Ru3Sc3BP2 (P-62m, No. 189) / DFT (r2SCAN) / modulus of elasticity in shear 117 GPa / Young's modulus 290 GPa / Poisson ratio 0.24 / density ρ 6.69 g/cc / bulk modulus 184 GPa / AU 0.10
NdOs2 intermetallic (P6_3/mmc, No. 194) / DFT (r2SCAN) / average Bader volume per Nd atom 17.0 Å³ / average Bader volume per Os atom 19.6 Å³
ZrSnSe4 (zirconium tin selenide) (Imm2, No. 44) / hybrid DFT (HSE06) / theoretical energy band gap 0.89 eV
CrB-type NiPr / DFT (r2SCAN) / shortest Ni–Ni distance 2.60 Å / shortest Pr–Ni bond length 2.92 Å
Pd5Pt2 (C2/m) / DFT (r2SCAN) / bulk elastic modulus 202 GPa
Zr4C2Sb (Cmcm) / DFT (r2SCAN) / heat of formation -0.86 eV atom⁻¹
Y3InS6 (Pnnm) / r2SCAN shifted to the HSE06 gap / theoretical energy difference ΔE (absorption onset minus band gap) 0.60 eV / optical absorption edge at 10 μm⁻¹ (direct transitions only) 3.42 eV / absorption coefficient at 589 nm from direct transitions 0.17 per μm / theoretical maximum power conversion efficiency of a 0.5 μm thick solar cell from direct absorption 12.2 %
Sr2Ni3F10 (strontium nickel fluoride) (C2/m, No. 12) / r2SCAN+U / C44 30.5 GPa / C55 28.9 GPa / C66 23.6 GPa / C15 0.2 GPa / C25 1.8 GPa / C35 9.0 GPa
Pt12AgSn3 intermetallic (P4/mmm, No. 123) / DFT (r2SCAN) / ε2 at 0.5 eV excluding the intraband (Drude) term 37 / ε2 at 0.75 eV excluding the intraband (Drude) term 35 / ε2 at 1 eV excluding the intraband (Drude) term 34 / ε2 at 1.25 eV excluding the intraband (Drude) term 43 / ε2 at 1.5 eV excluding the intraband (Drude) term 49 / ε2 at 2 eV excluding the intraband (Drude) term 32
ordered Ac2Se0.5S2.5 (Immm, No. 71) / hybrid DFT (HSE06) / theoretical minimum vertical gap between the valence and conduction bands 1.92 eV / theoretical fundamental gap including spin–orbit effects 1.88 eV / theoretical minimum direct band gap with spin-orbit coupling 1.90 eV
Pd3Pt2Sb2 (palladium platinum antimonide) (C2/m, No. 12) / DFT (r2SCAN) / Pd 4d orbital occupancy per atom 9.4 / mean energy of the filled palladium 4d states measured from the Fermi level -3.21 eV / Pt 5d orbital occupancy per atom 9.1 / mean energy of the filled platinum 5d states measured from the Fermi level -3.53 eV / Sb 5s orbital occupancy per atom 1.6 / mean energy of the filled antimony 5s states measured from the Fermi level -10.45 eV
BaLaB12 (P4/mmm) / DFT (r2SCAN) / Ba 5d contribution to N(EF) in states per eV per Ba atom 0.13 / La 5d contribution to N(EF) in states per eV per La atom 0.32 / La 4f contribution to N(EF) in states per eV per La atom 0.098 / B 2p contribution to N(EF) in states per eV per B atom 0.046
Y2NiGa2 (C2/m) / DFT (r2SCAN) / Y 4d contribution to N(EF) in states per eV per Y atom 0.58 / Ni 3d contribution to N(EF) in states per eV per Ni atom 0.44 / Ga 4s contribution to N(EF) in states per eV per Ga atom 0.021 / Ga 4p contribution to N(EF) in states per eV per Ga atom 0.45
Pd4Ge3Si (Pm) / DFT (r2SCAN) / modulus of elasticity in shear 55.6 GPa / Young's modulus 147 GPa / Poisson ratio 0.33 / density ρ 8.82 g/cc / bulk modulus 142 GPa / AU 1.2
LaMgGa intermetallic (Pnma, No. 62) / DFT (r2SCAN) / unscreened Drude plasma frequency ħω_p 2.58 eV / minimum unscreened plasma energy over polarizations 2.44 eV / lowest plasmon energy ħω_pl 12.28 eV / αs (opaque sample) 42 % / luminous transmittance of a 10 nm thick film 15 % / spectral width of the hyperbolic regime 0.00 eV
Ba2NdBiO6 (C2/m) / DFT (r2SCAN) / size of the Bi NMR quadrupolar coupling CQ 14.2 MHz / Bi NQR frequency ν_NQR (highest line) 2.29 MHz
CsPaIrO6 (cesium protactinium iridium oxide) (Imma, No. 74) / DFT (r2SCAN) / shortest Ir–O bond length 1.89 Å / shortest Pa–O bond length 2.15 Å / shortest Cs–O bond length 3.37 Å
CaSnF6 (calcium tin fluoride) (R-3, No. 148) / DFT (r2SCAN) / VB1–VB2 splitting 0.00 eV
Ca6Ir7Al16 (Fm-3m) / DFT (r2SCAN) / Ca 3d contribution to N(EF) in states per eV per Ca atom 0.31 / Ir 5d contribution to N(EF) in states per eV per Ir atom 0.22 / Al 3p contribution to N(EF) in states per eV per Al atom 0.21
Li4Ba2SrP4 (lithium barium strontium phosphide) (Immm, No. 71) / DFT (r2SCAN) / cell volume per atom 21.5 Å3/atom
C14H10CdN6O6 (C2/c, No. 15) / r2SCAN+rVV10 / average Bader volume per Cd atom 14.3 Å³ / average Bader volume per C atom 10.1 Å³ / average Bader volume per O atom 15.5 Å³ / average Bader volume per N atom 11.1 Å³ / average Bader volume per H atom 6.1 Å³
Sn2PO4 (C2, No. 5) / r2SCAN+rVV10 / total DOS at the Fermi energy calculated with SOC 0.07 per eV per atom
Ce2NiB10 (cerium nickel boride) (Pbam, No. 55) / DFT (r2SCAN) / cell volume per atom 10.0 Å3/atom [experiment: volume 10.28 Å³/atom (diffraction)]
Y2PtGe2 (yttrium platinum germanide) (C2/m, No. 12) / DFT (r2SCAN) / ωp 2.68 eV / rms band velocity at the Fermi level 3.24 ×10⁵ m/s / bulk resistivity × electron mean free path 26.0 ×10⁻¹⁶ Ω m² / lowest Drude plasma frequency 2.31 eV / maximum plasma frequency 2.92 eV / ρλ product along the best axis 22.6 ×10⁻¹⁶ Ω m²
LaYIn intermetallic (P6_3/mmc, No. 194) / DFT (r2SCAN) / ωp 2.97 eV / rms band velocity at the Fermi level 3.28 ×10⁵ m/s / bulk resistivity × electron mean free path 19.6 ×10⁻¹⁶ Ω m² / lowest Drude plasma frequency 2.70 eV / maximum plasma frequency 3.46 eV / ρλ product along the best axis 14.3 ×10⁻¹⁶ Ω m²
Fe10Al6B (iron aluminum boride) (P-31m, No. 162) / DFT (r2SCAN) / heat of formation -0.12 eV atom⁻¹
Nb4AuB2S (P-6m2) / DFT (r2SCAN) / Nb 4d orbital occupancy per atom 4.1 / mean energy of the filled niobium 4d states measured from the Fermi level -3.07 eV / Au 5d orbital occupancy per atom 9.5 / mean energy of the filled gold 5d states measured from the Fermi level -4.74 eV / B 2p orbital occupancy per atom 2.4 / mean energy of the filled boron 2p states measured from the Fermi level -3.12 eV
Cs2MnZr3O8 (cesium manganese zirconium oxide) (R3m, No. 160) / r2SCAN+U / energy separation to the next valence band of the same spin 0.05 eV
La5GaSn2 intermetallic (I4/mcm, No. 140) / DFT (r2SCAN) / mean net atomic charge of La from Bader analysis 1.09 e / mean net atomic charge of Ga from Bader analysis -1.62 e / mean net atomic charge of Sn from Bader analysis -1.93 e
SrCaF5 (P4/mmm) / DFT (r2SCAN) / ε2 at 0.5 eV excluding the intraband (Drude) term 12 / ε2 at 0.75 eV excluding the intraband (Drude) term 6.0 / ε2 at 1 eV excluding the intraband (Drude) term 4.6 / ε2 at 1.25 eV excluding the intraband (Drude) term 3.2 / ε2 at 1.5 eV excluding the intraband (Drude) term 3.0 / ε2 at 2 eV excluding the intraband (Drude) term 1.2
MnAl2Cl8 (manganese aluminum chloride) (C2/c, No. 15) / hybrid DFT (HSE06) / theoretical energy band gap 5.64 eV
Mg8Ag2In intermetallic (C2/m, No. 12) / DFT (r2SCAN) / absorption cross section per unit volume of a small sphere in water from 400 to 700 nm 8.2 μm²/μm³ / absorption cross section per unit volume of a small sphere in water from 700 to 1350 nm 2.0 μm²/μm³